First-principles data

compound; symmetry; case; functional; remark; work function [eV]; measured
Lu-Re-Ni-Al compound LuReNiAl; F-43m; (110) surface, 4.4 Å film; vdW-DF; -; 2.71; -
TaMo2; Fmmm; (100) surface, 7.9 Å film; DFT (PBEsol); -; 4.04; -
Ta2NbC3 (tantalum niobium carbide); I4/mmm; (001) surface, 6.7 Å film; DFT (PBE); -; 3.58; -
(001)-oriented MnP-type CrP surface; -; 8.9 Å film; DFT (PBE); doubtful; 4.95; -
In2SSe2; -; Pb substituting for In (next to 1 S and 3 Se) in a sheet, 25% Pb; vdW-DF-cx; doubtful; 6.01; -
BiSbTe2Se; R3m; 2D sheet, 2 layers; LDA+SOC; doubtful; 5.63; -
(11-20)-oriented hexagonal HfB2 surface; -; 9.4 Å film; vdW-DF; -; 4.16; HfB2 (P6/mmm): work function = 3.85 eV
Lu-Al compound LuAl3; P6_3/mmc; (0001) surface, 9.2 Å film; DFT-LDA; -; 4.21; -
PtNiSi2 (platinum nickel silicide); Pmc2_1; (010) surface, 22.9 Å film; DFT (PBE); -; 4.66; -
HfTa2NbC4 (hafnium tantalum niobium carbide); C2/m; (010) surface, 4.8 Å film; DFT (r2SCAN); -; 3.89; -
Fe3Ge; -; (111) film, about 8 Å thick, with Pt for the outermost Fe; DFT (PBE); -; 4.89; -
(0001)-oriented hcp Zr surface; -; 7.7 Å film; DFT-LDA; -; 4.65; Zr (P63/mmc): work function = 3.93 eV (photoelectric)
(110)-oriented B2 NiAl surface; Pm-3m; 6.0 Å film; DFT-LDA; -; 4.96; work function = 4.8 eV (single crystal, (110) face)
Mn-Fe-Co compound MnFe2Co; P3m1; (11-20) surface, 3.7 Å film; DFT (PBE); doubtful: the cells may differ in a second way, such as a distortion that only some of them made, so their differences needn't come from the stated change; 4.28; -
L10 AuAg; P4/mmm; (110) surface, 10.3 Å film; PW91; -; 4.48; -
WSi2 (tungsten silicide); -; (001) slab, about 8 Å thick; DFT (r2SCAN); -; 4.62; -
Ge2SSe; -; neutral Ge vacancy (next to 2 S and 1 Se) in a sheet, 32-atom cell; DFT (PBE); -; 5.02; -
VNbO4 (vanadium niobium oxide); I4_1md; (110) surface, 9.4 Å film; DFT (PBEsol); -; 5.28; -
Pt-Cd-Pb compound PtCdPb; -; (110) slab, about 9 Å thick, with Ag for the outermost Cd; revPBE; -; 4.24; -
Fe; -; (001) slab, about 9 Å thick, with Cu for the outermost Fe; DFT (PBEsol); -; 4.29; -
eta2-AlCu; C2/m; (100) surface, 4.0 Å film; DFT (PBE); -; 4.35; -
W2Mo2Te7Se; -; 2D sheet; DFT (PBEsol); doubtful; 4.63; -
(11-20)-oriented WC-type NbN surface; P-6m2; 11.8 Å film; DFT (PBE); -; 4.06; NbN (phase not stated): work function = 3.92 eV
(111)-oriented Ni surface; -; 10.2 Å film; DFT (PBE); -; 5.03; work function = 5.2 eV ((111) face)